We ran DFT (PBEsol) on the (10-10) surface of Sc4Ag2InAl [R-3m] (4.2 Å film) and found that its electron work function is 3.6 eV. When C_O in cubic antiperovskite Ca3GeO (doped with 25% carbon) is calculated with DFT (r2SCAN) (remark: doubtful: the moment doesn't fit the electron count, so bands are partly filled on this k-mesh), the total spin moment per cell is 0.889 μ_B and the maximum site-projected spin moment is 0.486 μ_B. When MgIrP [P21/c] is calculated with r²SCAN+rVV10, the density of electronic states g(E) within roughly 0.4 eV on either side of the Fermi level is 0.194 states/eV per atom. When Ba4TeSI2 [Cmmm] is calculated with DFT (r2SCAN), the density of electronic states g(E) within roughly 0.4 eV on either side of the Fermi level is 0.384 states/eV per atom. We ran MVS on Nb substituting for Hf in HfRu2FeC [P2/m] (1 in 6) and found that its density of electronic states g(E) within roughly 0.4 eV on either side of the Fermi level is 0.485 states/eV per atom. We ran hybrid DFT (HSE06) on Cr_Ge in LT-TiPtGe (sublattice concentration 1/8) and found that its theoretical max. energy gap near EF is 0.342 eV, its theoretical E_LUMO − E_HOMO is 0.342 eV, its total spin moment per cell is 2 μ_B and its maximum site-projected spin moment is 3.455 μ_B. We ran PET-OMat-S+D3(BJ) (machine-learned potential) on a two-dimensional (2D) nanosheet of InBiS [C2/m] (1L nanosheet) and found that its heat of formation is -0.2 eV per atom. We ran DFT (PBEsol) on a (001) surface slab of Fe4Co3 (roughly 10 Å in thickness, corresponding to a {100} face of the cubic parent) and found that its density of electronic states g(E) within roughly 0.2 eV on either side of the Fermi level is 1.101 states/eV per atom, its electron spin polarization in an energy window around EF is -72.58 % and its maximum site-projected spin moment is 2.953 μ_B. When In substituting for Pt (next to 3 Se and 3 Te) in Pt5Se6Te4 [P-3m1] (1 in 20) is calculated with HSE06+D3(BJ), the density of electronic states g(E) within roughly 0.4 eV on either side of the Fermi level is 0.205 states/eV per atom. When a La2Ni2Sn(100) slab [P4/mbm] (11.2 Å thin film) is calculated with hybrid DFT (HSE06), the theoretical bandgap energy is 0.0 eV. We ran hybrid DFT (HSE06) on the (001) surface of Sr2P [Fd-3m] (9.3 Å film) (remark: doubtful: it includes the strain energy of another functional's geometry) and found that its specific surface energy is 0.4 J/m². When La6RhCo2 [P-31m] is calculated with DFT (PBEsol), the density of electronic states g(E) within roughly 0.2 eV on either side of the Fermi level is 1.067 states/eV per atom. When a (110) surface slab of MgTiCuIn (thickness: approx. 11 Å) is calculated with DFT (r2SCAN), the density of electronic states g(E) within roughly 0.2 eV on either side of the Fermi level is 0.900 states/eV per atom. When sodium nickelate [P21/c] is calculated with HSEsol, the maximum site-projected spin moment is 0.875 μ_B. Measurements on NaNiO2 (monoclinic Jahn-Teller distorted layered structure, C2/m) find an ordered moment of 1 μB (powder, for Ni, neutron diffraction). When IrZnGa [P-62m] is calculated with DFT (PBEsol), the lowest q = 0 optical phonon frequency ν_opt (minus sign if imaginary) is 63.80 cm⁻¹. When H4Mn2P2SO9 [P1] (middle pair) is calculated with hybrid DFT (HSE06) (remark: not the ground state), the theoretical E_LUMO − E_HOMO is 2.208 eV, the total spin moment per cell is 16 μ_B and the maximum site-projected spin moment is 3.488 μ_B.